Computed values

1. monoclinic NbPd₄In (C2/m): r2SCAN quadrupole coupling size (In) 101 MHz, highest NQR line (In) 16.3 MHz
2. rhombohedral Mn₅O₈ (R-3m): r²SCAN+U shifted to the HSE06 gap refractive index at long wavelengths 2.34, electronic permittivity 5.48, refractive index at 589 nm 2.73, birefringence at long wavelengths 0.312, birefringence at 589 nm 0.550, onset of direct absorption at 1 per μm 2.04 eV
3. monoclinic Bi₂SiO₅ (C2/c): r2SCAN bulk modulus 47 GPa [experimental value: Bi2SiO5 (monoclinic ferroelectric, Cc): bulk modulus 69 GPa (300 K, high-pressure synchrotron powder XRD)]
4. monoclinic Na₃Dy₂BiTe₆ (C2/m): HSE06 (remark: 4f levels left out) calculated least direct gap 2.67 eV
5. Sr2NiPdO5 (Cmc21): r²SCAN+U shifted to the HSE06 gap calculated onset above band gap 0.46 eV, onset of direct absorption at 10 per μm 2.96 eV, direct absorption at 589 nm 1.1 per μm, efficiency of an ideal solar cell 0.5 μm thick by direct absorption 17.6 %
6. orthorhombic Ca₂₈Al₁₁ (Imm2): r2SCAN states at the Fermi level per eV per atom of its element (Ca 3d) 0.15, states at the Fermi level per eV per atom of its element (Al 3p) 0.15
7. orthorhombic Ba₃NbAs₃O (Pnma): r²SCAN+SOC r2SCAN gap with the coupling 1.30 eV
8. tetragonal HfCuSiAs (P4/nmm): r2SCAN quadrupole coupling size (As) 84.2 MHz, highest NQR line (As) 42.1 MHz
9. orthorhombic ZrIrPtCu (Pmmm): r2SCAN absorption of a small sphere in water (400 to 700 nm) 7.2 μm²/μm³, absorption of a small sphere in water (700 to 1350 nm) 2.0 μm²/μm³
10. AuPO4 (C2/c): HSE06 calculated band gap 3.56 eV
11. monoclinic MgVP₂O₇ (C2): r²SCAN+U elastic constant (C46) 13.3 GPa
12. orthorhombic YbIrSi (Pnma): r2SCAN sizes of spin moments (with spin-orbit coupling, Yb) 0.26 μB
13. Eu5Si3H (I422): r2SCAN largest spin moment within a sphere 6.85 μB, best other order less best altermagnet -13 meV per magnetic atom
14. CsNpF6 (R-3): r2SCAN nearest neighbours (Np–F) 2.07 Å, nearest neighbours (Cs–F) 3.10 Å
15. Tl2AgInF6 (Fm-3m): r2SCAN energy above hull 15 meV/atom, cohesive energy 3.62 eV/atom, density 7.05 g/cm³, formation energy with spin-orbit coupling -2.106 eV/atom
16. cubic Y₁₂Ni₆Ag (Im-3): r2SCAN electrons per atom (filled shells, Y 4d) 2.1, band centre from the Fermi level (filled shells, Y 4d) -1.51 eV, electrons per atom (filled shells, Ni 3d) 8.9, band centre from the Fermi level (filled shells, Ni 3d) -2.03 eV, electrons per atom (filled shells, Ag 4d) 9.8, band centre from the Fermi level (filled shells, Ag 4d) -4.70 eV